Simulation summary

According to r2SCAN, KCuF6 in R-3 has a volume of 13.4 Å³/atom.
According to r2SCAN, ZrWCo4Ga2 in R-3m, #166 has a mass density of 10.27 g/cm^3, an E_hull (compound itself excluded from the hull) of 12 meV/atom, a cohesive energy Ec of 5.05 eV/atom and a total density of states (TDOS) at EF of 0.20 per eV per atom.
According to r2SCAN, K2Au2Sn in Fdd2 has a volume of 31.1 Å³/atom.
Experiment gives RbNiCl3 (P63/mmc) an ordered moment of 1.6 μB (for Ni, extrapolated to 0 K). According to r2SCAN, hexagonal perovskite rubidium nickel chloride has a maximum local moment m_max of 1.59 μ_B, a μ0M of 0.00 T and an energetic preference for ferromagnetism over the lowest-lying alternative ordering of -7 meV per magnetic atom.
According to r2SCAN, Ba2AgNiO4 in Cmmm, #65 has a mass density of 6.50 g/cm^3, an E_hull (compound itself excluded from the hull) of 123 meV/atom and a cohesive energy Ec of 4.66 eV/atom.
As measured, Ba2TiO4 (P21/c) has a density of 5.3 g/cm³ (pycnometric). According to r2SCANh, Ba2TiO4 in P21/c has a calculated smallest direct band-gap energy Eg,dir of 5.75 eV, a calculated Eg^SOC of 5.62 eV, a mass density of 5.18 g/cm^3 and an E_hull (compound itself excluded from the hull) of -21 meV/atom.
At the r2SCAN level, Sr6La2NiC in P-3m1, #164 shows a mass density of 3.53 g/cm^3, a cohesive energy Ec of 3.14 eV/atom and a total density of states (TDOS) at EF of 0.55 per eV per atom.
According to PBE, orthorhombic lanthanum titanium trioxide (no spin) has a shear modulus of 70 GPa and an elastic modulus of 186 GPa.
At the r2SCAN+rVV10 level, Sr2HfS4 in I4/mmm, #139 shows a mass density of 4.47 g/cm^3, an E_hull (compound itself excluded from the hull) of 108 meV/atom and a cohesive energy Ec of 5.39 eV/atom.
According to r2SCAN, K2(OH)Br in P21/m, #11 has a ΔHf of -1.66 eV/atom.
At the r2SCAN+U fit to orders, Monte Carlo level, RbCoO2 in Pna21, #33 (transition: Néel) shows a T_N (fit to magnetic configurations) of 664 K.
According to optB86b-vdW, TlAgS in Pnma has a mass density of 8.07 g/cm^3.
At the r2SCAN+D4 level, P2S8 in P1, #1 shows a net spin moment of 0.00 Bohr magnetons per atom.
At the r2SCAN+rVV10 level, KNaV2N4 in Pmma shows a shear modulus of 41 GPa and an elastic modulus of 107 GPa.
According to r2SCAN, TlCuMnS2 in P4/nmm has a net spin moment of 0.00 Bohr magnetons per atom.
According to HSE06, RbNa2ScF6 in P63, #173 has a calculated smallest direct band-gap energy Eg,dir of 8.82 eV.
At the r2SCAN+D4 level, Y3BiS6 in Pm, #6 shows a mass density of 4.15 g/cm^3 and an E_hull (compound itself excluded from the hull) of 41 meV/atom.
According to PBE, Li2YNiSi2 in Cmcm, #63 has a ΔHf of -0.47 eV/atom.
At the r2SCAN+U level, LiMn2Cl6 in Fdd2, #43 shows a ΔHf of -1.55 eV/atom.
According to r2SCAN+U, K2Ag4Cr3O12 in P1 (no spin) has a ΔHf of -1.41 eV/atom.
At the r2SCAN level, Tc2CoB2 in Immm, #71 (remark: the magnetic order is undecided) shows a net spin moment of 0.02 Bohr magnetons per atom.
Experiment gives ScIr3B4 (P63/m) a volume of 10.69 Å³/atom (diffraction). According to r2SCAN, ScIr3B4 in P63/m, #176 has a volume of 10.8 Å³/atom.
According to r2SCAN+D4, LiOH·3H2O in P1, #1 has a calculated smallest direct band-gap energy Eg,dir of 5.35 eV.
According to r2SCAN, LiLa2TaO6 in I4/m, #87 has a volume of 12.6 Å³/atom.
At the PBE level, BeAl2C2 in R-3m, #166 shows a mass density of 2.82 g/cm^3, an E_hull (compound itself excluded from the hull) of 39 meV/atom and a cohesive energy Ec of 5.36 eV/atom.
According to HSE06, Ba3In2O6 in I4/mmm, #139 has a ΔHf of -2.20 eV/atom.
At the r2SCAN+U level, K5Lu6VO13 in P-6m2 shows a mass density of 6.83 g/cm^3 and an E_hull (compound itself excluded from the hull) of 36 meV/atom.
At the r2SCAN level, Ba8Mn2O9 in P-3m1 shows a maximum local moment m_max of 3.24 μ_B, a μ0M of 0.00 T and an energetic preference for ferromagnetism over the lowest-lying alternative ordering of -566 meV per magnetic atom.
At the r2SCAN level, AlPO4 in I-4 shows a calculated smallest direct band-gap energy Eg,dir of 6.50 eV.
According to r2SCAN, tin monoxide (SnO) in Pbca, #61 has a r2SCAN high-frequency relative permittivity of 6.38.
According to HSE06, RbLa3O4F2 in P-3m1, #164 has a calculated energy gap of 4.81 eV.
At the r2SCAN+D4 level, Ge5Sb2Te5 in Cm, #8 shows a ΔHf of 0.01 eV/atom.